First-principles data

When K3PtHS2O6Cl2 (Cmc21) is measured, the volume is 18.66 Å³/atom (diffraction).
Task: estimate the r2SCAN meta-GGA result for K3PtHS2O6Cl2 (space group Cmc21).
Answer: volume 18.5 Å³ per atom